HfTaPt10 (space group C2/m) / GGA-PBEsol / atomic volume 15.4 Å^3/atom
HfTiSi (space group P4/nmm), +2.4% uniaxial strain along [110] / TM / N(E) within ~0.2 eV of E_F 0.805 states/eV per atom / ΔE vs. the undeformed cell 6.656 meV atom⁻¹ / uniaxial stress (+ tensile, − compressive) 5.644 GPa
GaCu2BTe4 (space group I-4, No. 82), uniaxially strained by +1% along [100], zero transverse strain / HSE06 hybrid DFT / theoretical direct gap E_g,dir 1.794 eV
Ga2ZnBaGe (space group I-4m2, No. 119) / HSE06 hybrid DFT / N(E) within ~0.2 eV of E_F 0.263 states/eV per atom
PtCd3 (space group P4/mmm) / PET-OMAD-S (machine-learned potential) / bulk modulus B_0 88 GPa
Pt2MnTa (space group Fmmm, No. 69) / HSEsol / atomic volume 15.1 Å^3/atom
Ag3CuSr2Te4 (space group C222, No. 21) / r2SCAN meta-GGA / formation energy -0.77 eV per atom
SnGePAs (space group R3m, No. 160), constrained to the ZnGePAs lattice / r2SCAN meta-GGA / resistivity–mean free path product in the basal plane 9.191 10⁻¹⁶ Ω m² / bulk resistivity × MFP, c direction 9.479 10⁻¹⁶ Ω m²
Zn2CaP2 (space group P-3m1, No. 164) / GGA-PBEsol / atomic volume 18.5 Å^3/atom [measured: volume = 19.31 Å³/atom (diffraction)]
ZrTi2Pt3Si3 (space group P3m1), +2% biaxial strain in the (0001) plane / r2SCAN meta-GGA / relative change in the (0001) interplanar spacing -1.486 %
ZrCrN (space group P4/nmm) / PET-OMat-S (machine-learned potential) / formation energy -1.11 eV per atom
TiZn2GeO6 (space group R3, No. 146) / HSE06 hybrid DFT (remark: without LO-TO splitting) / highest-frequency Γ mode without LO–TO splitting 787 cm⁻¹
InB4N5 (space group Imm2, No. 44), P = 1.5 GPa / GGA-PBEsol (remark: without LO-TO splitting) / highest-frequency Γ mode without LO–TO splitting 1119 cm⁻¹
VW (space group Fd-3m) / r2SCAN meta-GGA / atomic volume 14.6 Å^3/atom
AlGaIn3P5 (space group R3m, No. 160) / r2SCAN meta-GGA / length of lattice vector a 4.049 angstrom / lattice parameter c 49.81 angstrom / density ρ 4.199 g cm⁻³ / average nearest-neighbor distance 2.449 angstrom
ordered SiSe1.5S0.5 (space group C2, No. 5) / PET-OMAD-S+D3(BJ) (machine-learned potential) (remark: doubtful: it relaxed to a cell whose proportions differ from the given one's by over 8%) / bulk modulus B_0 29 GPa